Within r²SCAN, the titanium arsenide Ti2As (space group No. 139) is found to have a volume of 15.9 Å³/atom. Within r²SCAN+rVV10, OsC3O3I3 (space group No. 2) is found to have a volume of 24.2 Å³/atom. Cs3GaICl5 (space group No. 216) was studied in PBE, where its volume equals 40.4 Å³/atom. the barium manganese arsenide BaMnAs2 (space group No. 63) was studied in r²SCAN, where its volume equals 25.5 Å³/atom. Within HSE06, MnFeBO4 (space group No. 62) is found to have a volume of 9.5 Å³/atom. Within r²SCAN+rVV10, the lanthanum neodymium tantalum oxide LaNd2Ta3O12 (space group No. 4) is found to have a volume of 13.3 Å³/atom. Ni4AlAs2 (space group P42/mnm) was studied in r²SCAN, where its volume equals 13.3 Å³/atom. the titanium iron cobalt germanide Ti2FeCo6Ge3 (space group No. 71) was studied in r²SCAN, where its volume equals 12.0 Å³/atom. Sr3Sm2Zr4F28 (space group Cm) was studied in PBE0, where its volume equals 20.5 Å³/atom. the magnesium niobium boride MgNb2B6 (space group No. 191) was studied in r²SCAN, where its volume equals 9.4 Å³/atom. the Rb-Pt-Bi compound RbPtBi (space group No. 198) was studied in PBEsol, where its volume equals 32.9 Å³/atom. the potassium iron gold fluoride K2FeAuF6 (space group No. 139) was studied in r²SCAN+U, where its volume equals 16.9 Å³/atom. Within r²SCAN+rVV10, the calcium thorium iodide Ca2ThI6 (space group No. 11) is found to have a volume of 39.1 Å³/atom. orthorhombic BaI2 (space group Pnma) (no spin) was studied in PBE, where its volume equals 44.0 Å³/atom. When BaI2 (Pnma) is measured, the volume is 42.18 Å³/atom (diffraction). Within PBE, SbOF (space group No. 198) is found to have a volume of 18.0 Å³/atom. Experiment gives SbOF (Pnma) a volume of 16.62 Å³/atom (diffraction). Within r²SCAN, CaMg2CdS4 (space group Pmn21) is found to have a volume of 25.2 Å³/atom.